DFT (r2SCAN) gives Ag₂BiGaSe₄ (space group C2/m, No. 12) (in the Ag₂BiInSe₄ lattice) an average nearest-neighbor distance of 2.784 Å and an average Ga-site bond length (6 nearest neighbors) of 2.746 Å.
HSE06+D3(BJ) gives HfTiSSe₂Te (space group Pm, No. 6) (remark: doubtful: the cell's symmetry or starting geometry may have kept it from a lower structure) a density of states N(E) averaged over approximately EF ± 0.2 eV of 0.042 states/eV per atom.
DFT-PBEsol gives Ta6NiAs2 (space group P-62m) a ΔHf of -0.31 eV atom⁻¹.
PET-OMAD-S (machine-learned potential) gives LuY₅Bi₆ (space group C2/m, No. 12) a G_VRH of 27.39 GPa, a Young's modulus (Voigt–Reuss–Hill average) of 70.69 GPa, a Voigt-Reuss-Hill Poisson ratio ν_VRH of 0.290, a longitudinal acoustic velocity (polycrystalline average) of 3.289 km/s, a polycrystalline shear wave velocity of 1.788 km/s and a Debye temperature from elastic constants of 190.6 K.
SOGGA gives cubic CoO (space group Fm-3m, No. 225) ((110) in-plane biaxial strain of -0.8%) (remark: not the ground state) a volume of 9.0 Å³/atom. As measured, unstrained CoO (Fm-3m) has a volume of 9.65 Å³/atom (diffraction).
DFT (r2SCAN) gives YSi2 (space group C2/m) a ΔHf of -0.60 eV atom⁻¹.
hybrid DFT (HSE06) predicts that Mo₄WAl (space group C2/m, No. 12) has a density of states N(E) averaged over approximately EF ± 0.2 eV of 0.379 states/eV per atom.
rMS-RPBEl predicts that HfRhCoGa (space group F-43m) has a net magnetization of 0.25 μ_B/atom.
rev-vdW-DF2 gives ZrTe₅ (space group Cmcm, No. 63) ((001) in-plane biaxial strain of -3%) a volume of 32.0 Å³/atom.
HSE06+D3 gives C₂H₆Zn (space group P2₁/c, No. 14) (at 1 GPa) an electron band mass of 0.62 m₀.
hybrid DFT (HSE06) gives Ni₃B₂ (space group P4/mbm, No. 127) (at 6 GPa) a theoretical band gap Eg of 0.00 eV.
DFT (LDA) gives SrNiS3 (space group P63/mmc) (remark: doubtful: it includes the strain energy of another functional's geometry) a ΔHf of -1.00 eV atom⁻¹.
PET-MAD-S 1.6 (machine-learned potential) predicts that Hf₃VC₃N (space group R3m, No. 160) has a frequency of the lowest Γ-point optical mode (negative values denote imaginary frequencies) of 86.93 cm⁻¹.
DFT-PBEsol gives BaPb₂P₂O₈ (space group R3m, No. 160) a frequency of the lowest Γ-point optical mode (negative values denote imaginary frequencies) of -43.14 cm⁻¹, a relative permittivity εr (electronic contribution, averaged over directions) of 4.196, a polarization-averaged long-wavelength refractive index of 2.048 and an extraordinary minus ordinary refractive index of -0.054.
r2SCAN+SOC predicts that BaSrPt₂Pb₆ (space group Amm2, No. 38) has a ΔHf of -0.51 eV atom⁻¹.
PET-MAD-S 1.6+D3(BJ) (machine-learned potential) predicts that C₆Br₄S₄ (space group P2₁/c, No. 14) has a ΔHf of 0.19 eV atom⁻¹.
hybrid DFT (HSE06) predicts that Hg₂Zn₅S₇ (space group R3m, No. 160) has a ΔHf of -0.74 eV atom⁻¹.
DFT-PBEsol gives SrNb₂O₆ (space group P-31m, No. 162) a median ħω of optical transitions of 7.454 eV.
DD-PBE0 gives NbVO₅ (space group P4/nmm, No. 129) ([001] axis strained uniaxially by +2%) a theoretical lowest direct band-gap energy E_dir of 3.252 eV.
DFT-PBEsol gives CsRbLa₂O₄ (space group P-6m2, No. 187) ([1-100] axis strained uniaxially by -2%) a hole effective mass (harmonic mean over directions) of 1.518 m₀, a median ħω of optical transitions of 8.320 eV, a strain energy of 3.228 meV/atom and a uniaxial normal stress (compression negative) of -2.574 GPa.
hybrid DFT (HSE06) gives SnGe₄Si₇ (space group P3m1, No. 156) (biaxially strained by +3% in the (0001) plane, cell otherwise fixed) a theoretical lowest direct band-gap energy E_dir of 0.444 eV.
DFT (r2SCAN) predicts that Pb2CrWO6 (space group Fm-3m) (+0.8% uniaxial strain along [110]) has a net magnetization of 0.20 μ_B/atom.
DFT (LDA) gives Ti5In4Al (space group P4/mmm) a density of states N(E) averaged over approximately EF ± 0.2 eV of 0.919 states/eV per atom.
DFT (r2SCAN) predicts that Fe₅CoRh₂ (space group P4₂/mmc, No. 131) has a theoretical band gap Eg of 0.00 eV.
r2SCAN+D3(BJ) gives ZrTaS2Te2 (space group P3m1) (-1.2% uniaxial strain along [1-100]) a volume of 24.6 Å³/atom.
HSE06+SOC predicts that CaYPTe (space group R3m, No. 160) (in the CaLaPTe lattice) has a theoretical band gap Eg of 1.09 eV.
MACE-MPA-0 (machine-learned potential) gives Ca₃BeN₂O (space group P4/mmm, No. 123) (remark: without LO-TO splitting) a highest phonon wavenumber at q = 0 (without LO–TO splitting) of 1226 cm⁻¹.
DFT (r2SCAN) gives Rh₃PtCu₄ (space group P2/m, No. 10) an average Rh-site bond length (12 nearest neighbors) of 2.652 Å.
GW (G0W0@r2SCAN) predicts that Cd₂Zn₂Se₃Te (space group C2, No. 5) ((001) in-plane biaxial strain of +0.5%) has a theoretical band gap Eg of 1.68 eV.
r2SCAN+rVV10 predicts that Ni₂BrCl₃ (space group P1, No. 1) (P1 ordering, 36% unlike pairs) (remark: doubtful: the gap is so narrow that the bands may be inverted) has an electron band mass of 1.41 m₀.
PET-OMat-S (machine-learned potential) gives Pd5Ag2Cu2Sn3 (space group Imm2) (-1.2% uniaxial strain along [001]) a volume of 16.7 Å³/atom.
PET-OMat-S (machine-learned potential) predicts that V₅Ru₄Co (space group P4/mmm, No. 123) ((001) in-plane biaxial strain of -2.25%) has a strain energy of 7.994 meV/atom and a mean in-plane stress (negative in compression) of -4.161 GPa.